DFT results

beryllium telluride [P4/nmm, tetragonal] was studied in r2SCAN+D3(BJ) (remark: without LO-TO splitting), where its highest-frequency Γ mode without LO–TO splitting equals 556 cm-1. Experiment gives BeTe (F-43m) a highest zone-centre phonon of 461 cm⁻¹ (film, Raman scattering).

NbVCN [P4/nmm, tetragonal] was studied in PBEsol (remark: without LO-TO splitting), where its highest-frequency Γ mode without LO–TO splitting equals 723 cm-1.

Cs2MgCdAs2 [P-4m2] was studied in PBEsol, where its electron effective mass equals 0.16 mₑ.

CuRbS [P6₃/mmc, hexagonal] was studied in vdW-DF-cx, where its V/N equals 22.8 Å³ per atom.

SnHf₂SSe₅ [Cm, monoclinic] was studied in PET-OMat-S+D3(BJ) (machine-learned potential), where its lowest optical-branch frequency at the BZ center (negative for an imaginary mode) equals 40.65 cm-1.

ordered Zn₂AsI₀.₅Br₀.₅ [I4̄, tetragonal] (+1.6% biaxial strain in the (100) plane, other dimensions held) was studied in r2SCAN (remark: without LO-TO splitting), where its highest-frequency Γ mode without LO–TO splitting equals 289 cm-1.

Within optB88-vdW, Zr₂InScC₄ [Cmmm, orthorhombic] is found to have a near-Fermi-level density of states (DOS, window half-width ≈ 0.2 eV) of 0.553 states/eV per atom.

SrBa₂As₂ [P3̄m1, trigonal] was studied in PBEsol (remark: without LO-TO splitting), where its highest-frequency Γ mode without LO–TO splitting equals 144 cm-1.

GeBi₂STe₃ [R3m, rhombohedral] was studied in rVV10 (remark: doubtful: the gap is so narrow that the bands may be inverted), where its direction-averaged hole mass mh (harmonic mean) equals 0.189 mₑ.

Within AM05, Fe₂MnSi [Fm3̄m, cubic] (-1.5% uniaxial strain along [001]) is found to have a V/N of 10.5 Å³ per atom. In the lab, unstrained Fe2MnSi (Fm-3m) shows a volume of 10.92 Å³/atom (diffraction).

CdZr₄ [I4/mmm, tetragonal] was studied in MACE-MPA-0 (machine-learned potential), where its isotropic shear modulus μ (Hill approximation) equals 28.60 GPa, its Hill Young's modulus EH equals 77.19 GPa, its elastic constant C11 equals 134.2 GPa, its elastic constant C12 equals 44.05 GPa, its elastic constant C13 equals 77.31 GPa and its elastic constant C33 equals 102.2 GPa.

Within rigid-ion Morse (force field), BaSr2O3 [Immm] is found to have a V/N of 19.3 Å³ per atom.